First-principles data

* monoclinic GeRb2S3 (C2/m): r2SCAN+rVV10 atomic volume 32.4 A^3/atom [measured: volume = 30.40 Å³/atom (296 K, diffraction)]
* cubic Cu6GaIr (Fm-3m): r²SCAN atomic volume 12.2 A^3/atom
* triclinic Ba3P4Pd4 (P1): r²SCAN magnetic moment 0.00 μB per atom
* PtCu3 (Pm-3m): r2SCAN+rVV10 magnetic moment 0.00 μB per atom
* monoclinic BrClMn (P2_1/c): r2SCAN+rVV10 atomic volume 24.6 A^3/atom
* K7AgSc8Cl16F16 (Fmm2), (100) surface: r²SCAN surface energy per unit area 0.41 J m⁻²
* surface of H3C–Si–CH2–Si(O)(O)–F dimers strained by +1.5%: Quantum ESPRESSO (PBE, equivalent core) O 1s core-level shift -0.04 eV, Si 2p XPS shift of the right-hand atom 3.64 eV
* orthorhombic K2NbTe8Zr11 (Cmmm): r²SCAN ρ 5.77 g/cm3, cohesion energy 4.90 eV atom⁻¹, total density of states (TDOS) at EF 0.45 per eV per atom